Simulation summary

MnAl2Ge (space group P63/mmc, no. 194) by LDA → calculated band gap 0.00 eV
Cd4MgHgSe4Te2 (space group Pmm2, no. 25), (1,1) superlattice by evGW0@PBEsol → calculated band gap 0.85 eV
Ba2MgCu3Sb2P2 (space group Pmm2, no. 25), (1,1) superlattice by HSE06 → calculated band gap 0.00 eV
Er2B3C2 (space group Cmmm, no. 65) by HISS → calculated band gap 0.00 eV
SrCaAgMg (space group P-1), 2 + 2 superlattice by vdW-DF-cx → calculated band gap 0.00 eV
HfZr3Ti3In (space group P-6m2, no. 187), (1,1) superlattice by LDA+SOC → calculated band gap 0.00 eV
MnPtS4 (space group C2/m, no. 12) by LDA → calculated band gap 0.00 eV
Cu2C2N2SeS (space group Pm, no. 6), (3,3) superlattice by PBEsol+D3(BJ) → calculated band gap 2.20 eV
InSb2Se, 2D form, two monolayers in the same orientation, antimony above selenium by r2SCAN+D3(BJ) → calculated band gap 0.00 eV
SrPb2 (space group P-3m1, no. 164) by PBEsol → calculated band gap 0.00 eV
Sn2CdGeSeSTe2 (space group Pm, no. 6), (2,2) superlattice by HSE06 → calculated band gap 0.00 eV
Hf4Pd (space group I4/mmm) by r2SCAN → calculated band gap 0.00 eV
Al6BiSbTe4 (space group P4/nmm, no. 129), (2,2) superlattice by PBEsol → calculated band gap 0.00 eV
NbP2 (niobium diphosphide) (space group C2/m, no. 12) by TM → calculated band gap 0.00 eV
Mo (molybdenum) (space group Im-3m, no. 229) by OFR2 → calculated band gap 0.00 eV [measured: band gap 0 eV (a metal, no gap)]
AgInSeS (space group Pm, no. 6), (1,1) superlattice by HSE06 → calculated band gap 0.00 eV
AgAuGa2S4 (space group P2221), 2 + 2 superlattice by r2SCAN → calculated band gap 1.19 eV
HfTe2 (space group P63mc) by optB86b-vdW → calculated band gap 0.00 eV
Ta2Nb2C3 (space group R3m, no. 160), (4,4) superlattice by HSE06 → calculated band gap 0.00 eV
La2AgAuIn6 (space group P4mm), 2 + 2 superlattice by HSE06 → calculated band gap 0.00 eV
AgIn3SbAsSe2 (space group Pmm2), 1 + 1 superlattice by HSE06 → calculated band gap 0.25 eV
Co2InS2 (space group I4/mmm, no. 139) by MS-PBEl → calculated band gap 0.00 eV
Cd2SeS (space group P3m1), 2 + 2 superlattice by TASK → calculated band gap 2.18 eV
Cs2Cu2SSe (space group Amm2) by PBEsol → calculated band gap 1.49 eV
Ba2ScBiN6 (space group P4/mmm, no. 123), (1,1) superlattice by HISS → calculated band gap 0.00 eV
Ta2Rh2Cu2Ni3Pt3 (space group R3m), 1 + 1 superlattice by OFR2 → calculated band gap 0.00 eV
NpAlGa (space group P6/mmm, no. 191), (1,1) superlattice by HSE06 → calculated band gap 0.00 eV
Zn4S2SeTe (space group I-4, no. 82) by PBEsol → calculated band gap 1.43 eV
WRh2Co (space group Ama2, no. 40) by PBEsol+DMFT → calculated band gap 0.00 eV
chalcopyrite zinc tin diphosphide by HSE12 → calculated band gap 2.01 eV [measured: band gap 1.45 eV (298 K)]
Rb2SrCaAsP (space group Pm, no. 6), (2,2) superlattice by HSE06 → calculated band gap 1.82 eV
Hf2RuRh (space group P4/mmm), 1 + 1 superlattice by PBEsol+DMFT → calculated band gap 0.00 eV